According to PBE, MgNiO₂ (R3̄m, rhombohedral) (remark: doubtful) has a magnetic moment per atom of 0.50 μ_B/atom.

At the r²SCAN level, CoAl₃ (P6̄m2, hexagonal) shows a magnetic moment per atom of 0.16 μ_B/atom.

According to MACE-MPA-0 (machine-learned potential), TiTaC₂ (R3̄m, rhombohedral) has an average volume per atom of 10.7 Å^3/atom.

According to PBEsol, Nb₂C (P3̄m1, trigonal) (-0.5% biaxial strain in the (0001) plane) has an electronic density of states near the Fermi level (within about 0.2 eV) of 0.465 states/eV per atom, an energy difference ΔE with respect to the unstrained lattice of 1.052 meV per atom and an average in-plane normal stress (+ tensile, − compressive) of -2.523 GPa.

According to MACE-MPA-0 (machine-learned potential), Pb2CuIn (P4/mmm) (on the lattice of Pt2CuIn) has a shear modulus (VRH average) of 45.42 GPa, a VRH Young's modulus of 130.5 GPa, an elastic stiffness coefficient c11 of 390.6 GPa, an elastic stiffness coefficient c12 of 378.8 GPa, an elastic stiffness coefficient c13 of 314.0 GPa and an elastic stiffness coefficient c33 of 346.1 GPa.

At the PBE level, cubic BaZrO₃ (at 3 GPa) shows an average volume per atom of 14.8 Å^3/atom. Experimentally, BaZrO3 (Pm-3m) at ambient pressure has a volume of 14.73 Å³/atom (diffraction).

At the GFN1-xTB (tight binding) level, SiSn (Pmma, orthorhombic) (+1.5% biaxial strain in the (001) plane, other dimensions held) (remark: without LO-TO splitting) shows an ω_max(Γ) of 429 cm^-1.

According to PBE, Rb₂FBr (P4/mbm, tetragonal) has a one-third of the trace of the high-frequency dielectric tensor of 2.398.

At the PBEsol level, TiO2 (P42/nmc) (on the lattice of ZrO2) (remark: without LO-TO splitting) shows an ω_max(Γ) of 562 cm^-1. In experiments on unstrained TiO2 (P42/mnm), the highest zone-centre phonon is 828 cm⁻¹ (300 K, polarised Raman).

At the LDA level, TlMgLaMoO6 (F-43m) shows a conduction-band effective mass of 0.94 mₑ.

At the SevenNet-l3i5 (machine-learned potential) level, ZrCoP (P-62m) shows a bulk modulus K of 177 GPa.

According to PBE, ZrVN2 (Pmmm) (+3.38% shear strain between [001] and [010]) has an electronic density of states near the Fermi level (within about 0.4 eV) of 0.372 states/eV per atom, a maximum site-projected spin moment of 1.760 Bohr magnetons, an energy difference ΔE with respect to the unstrained lattice of 4.947 meV per atom and a shear stress of 4.302 GPa.

At the GW (G0W0@PBE) level, zinc-blende CdS shows a computed E_gap of 1.93 eV. As measured, it has a band gap of 2.42 eV (sphalerite, 298 K).

At the PBE level, B2 CoFe shows a magnetic moment per atom of 2.18 μ_B/atom. As measured, it has a saturation moment per atom of 2.35 μB (CuZn type, 0 K, ordered state).

At the PBEsol level, Mo₃Ni (Pm3̄m, cubic) shows a bulk modulus K of 264 GPa.

According to r2SCAN+D3(BJ), B2 LiMg has a computed E_gap of 0.00 eV.

According to PBE, La₂FeNiGa₄ (Amm2, orthorhombic) has an electronic density of states near the Fermi level (within about 0.2 eV) of 0.732 states/eV per atom, an electron spin polarization in an energy window around EF of -7.29 % and a maximum site-projected spin moment of 2.020 Bohr magnetons.

At the PBEsol level, MnFePt₆ (P4/mmm, tetragonal) shows an electronic density of states near the Fermi level (within about 0.2 eV) of 0.832 states/eV per atom, an electron spin polarization in an energy window around EF of 2.71 % and a maximum site-projected spin moment of 3.760 Bohr magnetons.

At the revPBE level, γ-Si3N4 (Fd-3m) shows an E_f of -0.91 eV/atom. Measurements on it find a formation enthalpy of -776 kJ/mol, or -1.149 eV/atom (powder, oxide melt drop solution calorimetry).

According to PBEsol, Pd₂Ni₂SiGe₃ (Pm, monoclinic) (+1.2% biaxial strain in the (001) plane) has an electronic density of states near the Fermi level (within about 0.2 eV) of 0.293 states/eV per atom, an energy difference ΔE with respect to the unstrained lattice of 2.482 meV per atom and an average in-plane normal stress (+ tensile, − compressive) of 2.162 GPa.

According to EAM (force field), hcp Al (P6₃/mmc, hexagonal) (+3% shear strain between [1-100] and [11-20]) (remark: without LO-TO splitting) has an ω_max(Γ) of 290 cm^-1.

At the LDA level, AgTaO3 (Pm-3m) (-3% biaxial strain in the (001) plane) shows a lowest ω_opt(Γ) (< 0 if imaginary) of -195.5 cm^-1.

At the HSE06 level, a sheet of W₂SSe₃ (remark: doubtful) shows an electron affinity (EA) of 3.77 eV.

According to PBEsol, In₂Ga₂As₃Sb (Cm, monoclinic) (-3% biaxial strain in the (001) plane) has an a of 13.56 Å, a cell length b of 4.095 Å, a c lattice constant of 7.538 Å, a ρ_calc of 5.741 g/cm3, an average nearest-neighbor distance of 2.500 Å and a shortest center-to-vertex distance in the In coordination polyhedron of 2.596 Å.

At the r²SCAN level, Cs2Rb2Cl3Br (P4mm) (+0.8% biaxial strain in the (100) plane) shows a one-third of the trace of the high-frequency dielectric tensor of 2.586.

At the PBEsol level, Fe₄CoNi (Amm2, orthorhombic) shows an electronic density of states near the Fermi level (within about 0.2 eV) of 0.955 states/eV per atom, an electron spin polarization in an energy window around EF of -65.53 % and a maximum site-projected spin moment of 2.711 Bohr magnetons.

According to LDA, TiSSe (P3m1) has an E_f of -1.37 eV/atom.

According to rigid-ion Morse (force field), Ba₂TiSnO₆ (P4/mmm, tetragonal) (+1.6% biaxial strain in the (100) plane) has an average volume per atom of 13.7 Å^3/atom.

According to r²SCAN, CsCl-type RuGa has an electronic density of states near the Fermi level (within about 0.2 eV) of 0.842 states/eV per atom and an average Fermi velocity of 5.070 10⁵ m/s.

According to LDA, MgCdHg₃ZnTe₆ (P1, triclinic) (+3.6% uniaxial strain along [010]) has an energy difference ΔE with respect to the unstrained lattice of 5.588 meV per atom and a longitudinal stress in uniaxial tension (+) or compression (−) of 1.595 GPa.

According to SevenNet-l3i5 (machine-learned potential), Ge₂BiSb₃Te₈ (Cm, monoclinic) (+1.5% uniaxial strain along [010]) has a longitudinal stress in uniaxial tension (+) or compression (−) of 0.342 GPa.

According to PBE+D3(BJ)+SOC, PbSnAs₂ (R3m, rhombohedral) (remark: doubtful: it includes the strain energy of another functional's geometry) has an E_f of 0.11 eV/atom.